Simulation summary

ordered Cd0.75Zn0.25Se [P21, no. 4], [001] axis strained uniaxially by +0.5%; DFT (PBEsol); average volume per atom: 27 Å³/atom
Si5C3 [Pm, no. 6], at 6 GPa; DFT (r2SCAN); average volume per atom: 11 Å³/atom
rock-salt zirconium mononitride; DFT (r2SCAN); average volume per atom: 12 Å³/atom [observed: volume = 11.99 Å³/atom (diffraction)]
La2LuAl3O9 [Cmmm, no. 65], at 6 GPa; DFT (r2SCAN); average volume per atom: 10 Å³/atom
La2O3 [P-3m1]; DFT (PBE); average volume per atom: 17 Å³/atom [observed: La2O3 (Ia-3): volume = 18.62 Å³/atom (diffraction)]
rhombohedral antimony; revTPSS; average volume per atom: 30 Å³/atom [observed: volume = 29.96 Å³/atom (4 K, diffraction)]
rock-salt tin monotelluride [Fm-3m, no. 225]; PET-MAD-S 1.6 (machine-learned potential); average volume per atom: 33 Å³/atom [observed: volume = 31.11 Å³/atom (diffraction)]
ordered Mg0.5Zn0.5Se [R3m, no. 160], [0001] axis strained uniaxially by -1.5%; PET-OMAD-S+D3(BJ) (machine-learned potential); average volume per atom: 23 Å³/atom
delta′-niobium mononitride [P63/mmc, no. 194]; DFT (PBE) (remark: doubtful); average volume per atom: 11 Å³/atom [observed: volume = 10.55 Å³/atom (diffraction)]
MgW [Cmmm, no. 65], (001)-plane biaxial strain: +1.5%; DFT (PBEsol); average volume per atom: 17 Å³/atom [observed: unstrained MgW (P2/c): volume = 32.58 Å³/atom (diffraction)]
LiCaHgAl [F-43m, no. 216]; DFT (PBE); average volume per atom: 21 Å³/atom
Al2B4N5P [Cm, no. 8]; r2SCAN+rVV10; average volume per atom: 10 Å³/atom
La2I3Br3 [P-6]; WC; average volume per atom: 34 Å³/atom
Ba2TiSnO6 [P4/mmm, no. 123], at 10 GPa; DFT-LDA; average volume per atom: 12 Å³/atom
spinel magnesium orthosilicate, (001)-plane biaxial strain: -1%; rigid-ion Morse (force field); average volume per atom: 10 Å³/atom [observed: unstrained Mg2SiO4 (Fd-3m): volume = 9.36 Å³/atom (diffraction)]
Sr2ZrGeS6 [P-3m1, no. 164]; DFT (PBE); average volume per atom: 24 Å³/atom
Cd2Zn2S3Se [P3m1], +1.5% biaxial strain in the (0001) plane; PET-OMAD-S (machine-learned potential); average volume per atom: 23 Å³/atom
ZrSi3O8 [Cmmm, no. 65]; r2SCAN+D3(BJ)-ATM; average volume per atom: 9 Å³/atom
Hg2AsCl [R3m, no. 160]; DFT (PBEsol); average volume per atom: 30 Å³/atom
HfSnS2Se2 [P3m1, no. 156], at 4 GPa; PBE+D3(BJ); average volume per atom: 22 Å³/atom
TiTaNbC3 [P3m1, no. 156]; DFT (PBE); average volume per atom: 11 Å³/atom
rutile titania [P42/mnm, no. 136]; AM05; average volume per atom: 10 Å³/atom [observed: volume = 10.41 Å³/atom (diffraction)]
Pb2ZrTiO6 [I4mm], +0.5% uniaxial strain along [001]; DFT (PBE); average volume per atom: 14 Å³/atom
Ge2PbC3 [P3m1]; DFT (PBEsol); average volume per atom: 14 Å³/atom